Calculated properties

Ca2AgAu4Sb3 (space group P-4m2) | DFT (r2SCAN) | theoretical density: 9.369 g cm⁻³ | mean nearest-neighbor separation: 2.836 Å | cell parameter a: 4.476 Å | unit-cell edge length c: 11.87 Å | average Ca-site bond length (16 nearest neighbors): 3.571 Å
Mg4Au4Cd3Ga (space group P-43m) | TM (remark: doubtful) | density of states N(E) averaged over approximately E_F ± 0.4 eV: 0.435 states/eV per atom
MgSbSe2I (space group C2/m), +0.8% axial strain in the [100] direction | LMBJ | computed energy gap: 1.7 eV
PbSr3S4 (space group P4/mmm) | DFT (PBEsol) | static k value: 38
ZnSiN2 (space group P3m1), at 9 GPa | r2SCAN0 | computed energy gap: 3.3 eV
ordered BaMnNiSb1.5As0.5 (space group C2) | vdW-DF-cx (remark: doubtful: it includes the strain energy of another functional's geometry) | enthalpy of formation: -0.5 eV atom⁻¹
tetradymite-type Bi2Te2Se, +3% axial strain in the [1-100] direction | r2SCAN+D3(BJ)-ATM | E_strained − E_unstrained: 5.188 meV per atom | uniaxial stress σ (positive in tension): 1.698 GPa
ordered Mg0.2Zn0.8Se (space group R3m) | SCAN+rVV10 | CBM effective mass: 0.13 m₀
Pd8B3C (space group P422) | hybrid DFT (HSE06) (remark: without LO-TO splitting) | maximum zone-center phonon frequency (no LO-TO splitting): 407 cm⁻¹
Ba2PbSnSe3S (space group Pm) | DFT (PBEsol) | average Pb-site bond length (6 nearest neighbors): 3.084 Å
La2Sc3P4As (space group Imm2), ε_biax = +2.4% in the (010) plane | AM05 | density of states N(E) averaged over approximately E_F ± 0.2 eV: 0.124 states/eV per atom
RhPd3 (space group I4/mmm) | hybrid DFT (HSE06) | total magnetic moment per atom: 0.7 μB per atom
Pd3Cd2 (space group I4/mmm) | optB88-vdW | density of states N(E) averaged over approximately E_F ± 0.2 eV: 0.302 states/eV per atom
ordered YSn0.5Ge0.5 (space group Pm) | DFT (PBEsol) | density of states N(E) averaged over approximately E_F ± 0.4 eV: 0.530 states/eV per atom | highest Gamma-point phonon wavenumber of the calculated cell: 200.2 cm⁻¹ | mixing enthalpy with respect to Cmcm YSn and Cmcm YGe: 28.02 meV per atom
BeZn3Te4 (space group I-42m), +2% (001) biaxial strain, out-of-plane dimension fixed | WC | E_strained − E_unstrained: 6.656 meV per atom | half-trace of the in-plane stress tensor (compression negative): 2.191 GPa
LiGeP (space group R3m) | DFT (PBEsol) | G_H: 26.47 GPa | Young's modulus (Voigt–Reuss–Hill average): 66.02 GPa | elastic stiffness constant C11: 125.1 GPa | elastic stiffness constant C12: 24.36 GPa | elastic stiffness constant C13: 20.08 GPa
In5NP4 (space group R3m) | HISS | average volume per atom: 23 Å^3/atom
ScTiB4 (space group P6/mmm), superlattice with a 2 + 2 repeat | DFT (r2SCAN) | density of states N(E) averaged over approximately E_F ± 0.4 eV: 0.216 states/eV per atom
Ca2CdSbBi (space group Cmc21) | PET-OMAD-S+D3(BJ) (machine-learned potential) | G_H: 24.98 GPa | Young's modulus (Voigt–Reuss–Hill average): 62.39 GPa | Poisson's ratio ν_H in the Hill approximation: 0.249 | aggregate compressional wave velocity V_P: 3.430 km s⁻¹ | polycrystalline shear wave velocity: 1.984 km s⁻¹ | Debye temperature Θ_D from the average sound velocity: 217.5 K
TaVGa (space group Imma) | HSE12s | lowest zone-centre optic mode frequency (negative when imaginary): 115.4 cm⁻¹
wurtzite-derived Mg2PN3, ε_biax = +2% in the (100) plane | HSE06+BSE | exciton binding energy (lowest direct state): 0.585 eV | lowest bright exciton energy: 5.166 eV | n(589 nm) with excitonic effects: 2.135
HfSiS4 (space group I41/amd) | PET-OMat-S (machine-learned potential) | enthalpy of formation: -1.0 eV atom⁻¹
Na2TeO4 (space group I-42m) | DFT (r2SCAN) | computed lowest direct band-gap energy E_dir: 3.690 eV
Cd2Hg2SeS2Te (space group Pm), +2% uniaxial strain along [010], other dimensions held | DFT (PBEsol) | lowest zone-centre optic mode frequency (negative when imaginary): 18.82 cm⁻¹
Ba2AuSb (space group Amm2) | PET-OMat-S (machine-learned potential) | average volume per atom: 38 Å^3/atom
RhPt2Sn2 (space group P-3m1) | DFT (LDA) | average volume per atom: 19 Å^3/atom
ordered Cd0.75Hg0.25Te (space group R3m), external pressure of 1 GPa | DFT (PBEsol) | average volume per atom: 33 Å^3/atom
RuAgO3 (space group Pmmm) | MACE-MPA-0 (machine-learned potential) | G_H: 39.50 GPa | Young's modulus (Voigt–Reuss–Hill average): 106.3 GPa | Poisson's ratio ν_H in the Hill approximation: 0.345 | aggregate compressional wave velocity V_P: 4.926 km s⁻¹ | polycrystalline shear wave velocity: 2.395 km s⁻¹ | Debye temperature Θ_D from the average sound velocity: 346.2 K
YZrPb (space group P4/nmm) | DFT (PBEsol) | average volume per atom: 26 Å^3/atom
CoNiCu4 (space group P4/mmm) | BLYP (remark: doubtful: it includes the strain energy of another functional's geometry) | enthalpy of formation: 0.1 eV atom⁻¹
Eu3InO (space group Pm-3m) | LDA+U | average volume per atom: 25 Å^3/atom
tetragonal HfO2, ε_biax = +1.5% in the (110) plane | PET-OMAD-S (machine-learned potential) | average volume per atom: 11 Å^3/atom; vs measured: unstrained HfO2 (P21/c): volume = 11.53 Å³/atom (diffraction)